Compound & Space group & System & Method & Remark & Result & experimental value \\
\hline
AlMnNbNi & F$\bar{4}$3m & - & DFT (PBEsol) & - & density of states within about 0.2 eV of the Fermi level 0.826 states/eV per atom; mean Fermi velocity 2.754 10⁵ m/s; shear modulus (Hill average) 64.32 GPa; Young's modulus (Hill average) 174.7 GPa; elastic constant C11 247.4 GPa; elastic constant C12 184.2 GPa & - \\
CdS$_{4}$Sn$_{4}$Te & I4/m & - & DFT (PBEsol) & - & density of states within about 0.2 eV of the Fermi level 0.065 states/eV per atom & - \\
RhPdNi2Ge2 & P4mm & +1.5% uniaxial strain along [100] & LAK & - & density of states within about 0.2 eV of the Fermi level 0.384 states/eV per atom & - \\
post-perovskite dimanganese trioxide & - & - & DFT (LDA) & - & density of states within about 0.2 eV of the Fermi level 0.482 states/eV per atom; spin polarisation near the Fermi level 34.50 %; largest spin moment on one atom 4.202 μB & Mn2O3 (Pbca): ordered moment 3.3 μB (for Mn, 2 K, neutron powder diffraction) \\
O$_{4}$Pb$_{2}$V & I4/mmm & - & MVS & - & density of states within about 0.2 eV of the Fermi level 0.245 states/eV per atom; spin polarisation near the Fermi level 99.30 %; largest spin moment on one atom 1.061 μB & - \\
C$_{2}$PtU$_{2}$ & I4/mmm & - & PBEsol+SOC & - & density of states within about 0.2 eV of the Fermi level 2.213 states/eV per atom; largest spin moment on one atom 0.842 μB; largest orbital moment on one atom, in size 0.773 μB & - \\
Ag$_{2}$AlCuSc$_{4}$ & R$\bar{3}$m & - & DFT (r2SCAN) & - & density of states within about 0.2 eV of the Fermi level 0.722 states/eV per atom; shear modulus (Hill average) 36.89 GPa; Young's modulus (Hill average) 97.16 GPa; elastic constant C11 147.2 GPa; elastic constant C12 69.91 GPa; elastic constant C13 48.99 GPa & - \\
AsHfPd & P$\bar{6}$2m & - & hybrid DFT (HSE06) & - & density of states within about 0.2 eV of the Fermi level 0.487 states/eV per atom & - \\
Au$_{2}$CeSn$_{2}$ & I4/mmm & - & DFT (r2SCAN) & doubtful & density of states within about 0.2 eV of the Fermi level 1.165 states/eV per atom; largest spin moment on one atom 1.147 μB & - \\
AuFeGa$_{2}$Rh$_{4}$ & P4/mmm & (001)-plane biaxial strain: -1.5% & DFT (PBEsol) & - & density of states within about 0.2 eV of the Fermi level 0.671 states/eV per atom; spin polarisation near the Fermi level 10.99 %; largest spin moment on one atom 3.014 μB; magnetocrystalline anisotropy (positive for an easy axis) 0.115 meV/atom; magnetocrystalline anisotropy per volume (positive for an easy axis) 1.343 MJ/m³; orbital moment of the most magnetic element 0.067 μB & - \\
Co$_{3}$V$_{2}$ & Cmcm & - & HSE03 & - & density of states within about 0.2 eV of the Fermi level 0.576 states/eV per atom & - \\
Ge$_{2}$RuV$_{5}$ & P$\bar{4}$m2 & [100] axis strained uniaxially by -0.8% & r2SCAN+SOC & - & density of states within about 0.2 eV of the Fermi level 0.516 states/eV per atom; energy relative to the unstrained cell 0.877 meV/atom; uniaxial stress, positive in tension -2.722 GPa & - \\
Sc3SiCP2N & Pm & - & MGGAC & - & density of states within about 0.2 eV of the Fermi level 0.043 states/eV per atom & - \\
N$_{5}$Ta$_{4}$ & I4/m & - & SCAN+rVV10 & - & density of states within about 0.2 eV of the Fermi level 0.165 states/eV per atom & - \\
NiW8 & I4/mmm & on the lattice of TiW8 & DFT (PBEsol) & - & density of states within about 0.2 eV of the Fermi level 0.857 states/eV per atom & - \\
Al$_{3}$InN$_{2}$P$_{2}$ & Cmm2 & - & DFT (PBEsol) & - & density of states within about 0.2 eV of the Fermi level 0.105 states/eV per atom & - \\